Computed values

HSE06 hybrid DFT run on TiO₂(B) finished: calculated min. direct gap = 4.58 eV [measured: TiO2 (anatase, I41/amd): smallest direct gap 3.5 eV]
HSE06 hybrid DFT run on monoclinic PbGeTeSe (Cm) finished: calculated min. direct gap = 1.05 eV
HSE06 hybrid DFT run on rhombohedral Zn₄GeO₆ (R3) finished: calculated min. direct gap = 3.02 eV, density = 4.98 g/cm³
HSE06 hybrid DFT run on rhombohedral SrSn₂P₂ (R3̄m) finished: calculated min. direct gap = 0.23 eV
HSE06 hybrid DFT run on wadsleyite (Mg2SiO4) (Imma) finished: calculated min. direct gap = 6.64 eV [measured: Mg2SiO4 (forsterite, Pnma): band gap 8.7 eV (300 K, normal-incidence specular reflectance)]
HSE06 hybrid DFT run on tetragonal BeNH (P4/nmm) finished: calculated min. direct gap = 4.65 eV
r2SCANh run on BiCuSe2 (R-3m) finished: calculated min. direct gap = 1.28 eV, density = 7.96 g/cm³, energy relative to competing phases = 102 meV per atom
HSE06 hybrid DFT run on orthorhombic BaPrAuS₃ (Cmcm) (remark: 4f levels left out) finished: calculated min. direct gap = 2.58 eV, calculated band-gap energy (incl. SOC) = 2.27 eV
HSE06 hybrid DFT run on TlCuPTeSe2 (P21/c) finished: calculated min. direct gap = 2.24 eV, calculated band-gap energy (incl. SOC) = 2.13 eV
r2SCAN meta-GGA run on rhombohedral MgZn₂O₃ (R3m) finished: calculated min. direct gap = 1.82 eV [measured: MgZn2O3 (alloy, P63mc): band gap 3.99 eV (film, optical transmission)]
HSEsol run on monoclinic Ir₂Pt₃P₁₀ (P2₁/c) finished: calculated min. direct gap = 1.61 eV, calculated band-gap energy (incl. SOC) = 1.31 eV, density = 9.48 g/cm³, energy relative to competing phases = 12 meV per atom
HSE06+D3 run on rhombohedral PbSb₂Te₄ (R3̄m) finished: calculated min. direct gap = 0.41 eV, density = 7.34 g/cm³, energy relative to competing phases = 9 meV per atom
HSE06 hybrid DFT run on cubic ZnAl₂S₄ (Fd3̄m) finished: calculated min. direct gap = 3.50 eV, density = 3.27 g/cm³, energy relative to competing phases = -32 meV per atom [measured: density 3.306 g/cm³ (spinel, X-ray density)]
HSE06 hybrid DFT run on orthorhombic GeS (Pnma) finished: calculated min. direct gap = 0.77 eV [measured: smallest direct gap 1.59 eV (single crystal, 295 K, photoreflectance)]
HSE06 hybrid DFT run on hexagonal RbBeP (P6₃/mmc) finished: calculated min. direct gap = 1.72 eV
HSE06 hybrid DFT run on orthorhombic IrPS (Pmn2₁) finished: calculated min. direct gap = 2.43 eV
HSE06 hybrid DFT run on triclinic FeRuP₈ (P1̄) finished: calculated min. direct gap = 1.57 eV
HSE06 hybrid DFT run on CuBSe2 (Pna21) finished: calculated min. direct gap = 2.97 eV, density = 5.66 g/cm³
HSEsol run on CdAu2SnS4 (P-1) finished: calculated min. direct gap = 1.56 eV, density = 6.74 g/cm³, energy relative to competing phases = 33 meV per atom
HSE06 hybrid DFT run on orthorhombic Pb₂I₃Cl (Pmn2₁) finished: calculated min. direct gap = 3.28 eV, calculated band-gap energy (incl. SOC) = 2.33 eV
HSE06 hybrid DFT run on orthorhombic Ba₂AlSbTe₅ (Pnma) finished: calculated min. direct gap = 2.04 eV
HSE06 hybrid DFT run on orthorhombic La₂CuSbSe₄S (Pnma) finished: calculated min. direct gap = 0.93 eV
r2SCANh run on monoclinic Na₃Li₂Cu₃Ti₄O₁₂ (C2/m) finished: calculated min. direct gap = 2.43 eV, density = 4.27 g/cm³, energy relative to competing phases = 5 meV per atom
HSE06 hybrid DFT run on monoclinic BaPbV₂O₇ (Cc) finished: calculated min. direct gap = 4.30 eV
HSE06 hybrid DFT run on monoclinic CaGeTe₂ (Pm) finished: calculated min. direct gap = 1.39 eV
HSE06 hybrid DFT run on monoclinic RaIn₄Te₇ (Pc) finished: calculated min. direct gap = 1.79 eV
HSE06 hybrid DFT run on LiLuO2 (I41/amd) finished: calculated min. direct gap = 5.75 eV, density = 7.40 g/cm³, energy relative to competing phases = 14 meV per atom
HSE06 hybrid DFT run on monoclinic CrVO₂(OH)₂ (C2/m) finished: calculated min. direct gap = 2.89 eV
r2SCAN meta-GGA run on monoclinic Cu₃TiTa₃O₁₁ (C2) finished: calculated min. direct gap = 1.63 eV
HSE06 hybrid DFT run on Ba11InSb2As7 (Iba2) finished: calculated min. direct gap = 1.44 eV
HSE06 hybrid DFT run on monoclinic Li₃Ti₅Co₃Ni₂Ge₅ (C2) finished: calculated min. direct gap = 1.48 eV
HSE06 hybrid DFT run on tetragonal Tb₂MnVO₈ (I4̄m2) (remark: 4f levels left out) finished: calculated min. direct gap = 3.35 eV, calculated band-gap energy (incl. SOC) = 3.26 eV